Calculated properties

Q: What does r²SCAN+rVV10 give for As2O3 (R3m, #160)?
A: The volume per atom is 17.9 Å³ per atom.
Experiment gives As2O3 (P21/c) a volume of 15.30 Å³/atom (diffraction).

Task: estimate the DFT (r2SCAN) result for CsKLi2Br4 (I-4, #82).
Answer: volume per atom 32.9 Å³ per atom

Task: estimate the DFT (PBE) result for Na3SbO4 (P2/c, #13) (without spin polarization).
Answer: ρ_calc 4.14 g/cm3 and cohesive energy per atom 3.93 eV per atom

Task: estimate the DFT (r2SCAN) result for CeCoAl6 (P4/mmm, #123).
Answer: ρ_calc 4.14 g/cm3, cohesive energy per atom 4.13 eV per atom and density of states at the Fermi level 0.62 per eV per atom

Q: What does r²SCAN+rVV10 give for TlCl3 (P63/m)?
A: The ρ_calc is 4.61 g/cm3 and the cohesive energy per atom is 2.42 eV per atom.
In experiments on TlCl3 (C2/m), the density is 4.7 g/cm³ (298 K) and the cohesive energy is 209 kcal/mol, or 2.27 eV per atom (298 K).

Task: estimate the DFT (PBE) result for SmThAs2S2 (Pmma).
Answer: heat of formation -1.61 eV per atom

Task: estimate the DFT (PBE) result for NaCrS2 (Fd-3m).
Answer: volume per atom 17.8 Å³ per atom
Experimentally, NaCrS2 (R-3m) has a volume of 17.77 Å³/atom (300 K, diffraction).

Q: What does DFT (r2SCAN) give for Na2MnSnSe4 (I-4, #82)?
A: The volume per atom is 29.2 Å³ per atom.

Task: estimate the DFT (r2SCAN) result for L21 Ni2VAl.
Answer: ρ_calc 6.83 g/cm3, formation energy ΔEcp relative to the most competing phases 40 meV per atom, cohesive energy per atom 4.79 eV per atom and density of states at the Fermi level 0.76 per eV per atom

Task: estimate the DFT (r2SCAN) result for CaPtZn (F-43m, #216).
Answer: volume per atom 22.3 Å³ per atom

Task: estimate the DFT (r2SCAN) result for LuTaN3 (Pbam, #55).
Answer: net magnetization 0.00 μ_B/atom

Task: estimate the DFT (r2SCAN) result for Li9Fe2Pd9 (P4mm, #99).
Answer: volume per atom 13.2 Å³ per atom

Task: estimate the r²SCAN+rVV10 result for In(OH)3 (P31m, #157).
Answer: heat of formation -1.34 eV per atom
In the lab, In(OH)3 (Im-3) shows a formation enthalpy of -895 kJ/mol (298 K).

Q: What does r²SCAN+U fit to orders, Monte Carlo give for La2Co2O5 (Pnma, #62) (transition: Néel)?
A: The Néel temperature from energy mapping is 173 K.

Task: estimate the DFT (r2SCAN) result for Na2Ni2SnO6 (C2, #5).
Answer: ρ_calc 4.98 g/cm3, formation energy ΔEcp relative to the most competing phases 36 meV per atom and cohesive energy per atom 4.40 eV per atom

Task: estimate the r²SCAN+rVV10 result for Tl3ScCl6 (P21/c, #14).
Answer: volume per atom 29.0 Å³ per atom

Task: estimate the LDA force theorem, Monte Carlo result for tetrataenite (FeNi) (transition: Curie).
Answer: TC (magnetic force theorem) 1095 K
In experiments on FeNi (Fm-3m), the Curie temperature is 753 K.

Q: What does DFT (r2SCAN) give for LuFeCo (Imma, #74)?
A: The volume per atom is 15.2 Å³ per atom.

Task: estimate the r²SCAN+rVV10 result for ScCr2O3Cl3 (P21/m, #11).
Answer: calculated lowest direct bandgap 1.62 eV

Task: estimate the r²SCAN+U result for KNiRuO4 (P-1, #2).
Answer: volume per atom 14.0 Å³ per atom

Q: What does DFT (r2SCAN) give for GdNiAl4 (Cmcm, #63)?
A: The modulus of elasticity in shear is 66.6 GPa and the Young's modulus of elasticity is 163 GPa.

Task: estimate the DFT (PBE) result for Mn4FeP3 (P6322).
Answer: site magnetic moment (max.) 1.48 μB, Js 0.00 T and abs(P(EF)) 0.0 %

Task: estimate the DFT (PBE) result for Pt2Mo-type VNi2.
Answer: net magnetization 0.00 μ_B/atom

Task: estimate the DFT (PBE) result for CsClO3 (P213, #198).
Answer: net magnetization 0.00 μ_B/atom